Ga2In5PSb6 (space group R3m) ((0001) in-plane biaxial strain of +2%) was studied in r2SCANh, where its calculated E_gap equals 0.18 eV.

Within GW (G₀W₀@PBE), C18H10Cl2 (space group P-1) (pressure: 2 GPa) is found to have a calculated E_gap of 2.28 eV.

C4H10N2S4 (space group P2_1/c) was studied in rVV10, where its calculated E_gap equals 0.39 eV.

Ga3InCo2Y4 (space group Cm) (ε_[010] = -1.5%, uniaxial) was studied in DFT-PBEsol, where its calculated E_gap equals 0.00 eV.

Within hybrid DFT (HSE06), BiLa2Te (space group Cmme) ((001) in-plane biaxial strain of +1.5%) is found to have a calculated E_gap of 0.00 eV.

Ge3SeTe2 (space group Immm) was studied in evGW@r2SCAN (remark: doubtful: the gap is so narrow that the bands may be crossed or inverted), where its calculated E_gap equals 0.11 eV.

C22F14 (space group C2/m) (pressure: 8 GPa) was studied in HSE06+D3, where its calculated E_gap equals 2.90 eV. Measurements on C22F14 (P21/c) find a band gap of 2.5 eV (film, 10 nm).

Within hybrid DFT (HSE06), CuRbF6 (space group R-3m) (constrained to the RbAgF6 lattice) is found to have a calculated E_gap of 2.58 eV.

Within hybrid DFT (HSE06), Al2InTlPo4 (space group P4/nbm) is found to have a calculated E_gap of 0.22 eV.

C5H6N2O5 (space group P-1) was studied in vdW-DF3-opt2, where its calculated E_gap equals 2.61 eV.

PtTa2 (space group I4/mcm) was studied in DFT (r2SCAN), where its calculated E_gap equals 0.00 eV.

Within SCAN+rVV10, WYF6 (space group Fm-3m) ((001) in-plane biaxial strain of -0.5%) is found to have a calculated E_gap of 0.00 eV.

layered perovskite MoSr2O4 (space group I4/mmm) was studied in r2SCAN-L, where its calculated E_gap equals 0.00 eV. Experimentally, it has a band gap of 0 eV (a metal, no gap).

CuAlO2 (space group Pna21) was studied in hybrid DFT (HSE06), where its calculated E_gap equals 1.91 eV.

Within hybrid DFT (HSE06), Ga2PdBr4Cl2 (space group I4/mmm) is found to have a calculated E_gap of 0.94 eV.

GaRu3Ge2 (space group P6_3/mmc) was studied in DFT (LDA), where its calculated E_gap equals 0.00 eV.

Within DFT (r2SCAN), Pd9InSn2 (space group P4/mmm) is found to have a calculated E_gap of 0.00 eV.

Within evGW@r2SCAN, TiZr2SrBa2O9 (space group P-3m1) is found to have a calculated E_gap of 5.03 eV.

Within WC, PtAg3 (space group Pm-3m) is found to have a calculated E_gap of 0.00 eV.

stannite CdCu2SiTe4 ((110) in-plane biaxial strain of +2.4%) was studied in hybrid DFT (HSE06), where its calculated E_gap equals 1.05 eV.

Within HSEsol, Cd2HgSe2Te (space group P3m1) is found to have a calculated E_gap of 0.29 eV.

Within hybrid DFT (HSE06), Al2Cu4Ir (space group R-3m) is found to have a calculated E_gap of 0.00 eV.

Within hybrid DFT (HSE06), Ti3La4O12 (space group R-3) (pressure: 12 GPa) is found to have a calculated E_gap of 4.60 eV. As measured, Ti3La4O12 (R-3) at ambient pressure has a band gap of 3.9 eV (powder, diffuse reflectance).

Mo3W2Al4 (space group P-3m1) was studied in SOGGA, where its calculated E_gap equals 0.00 eV.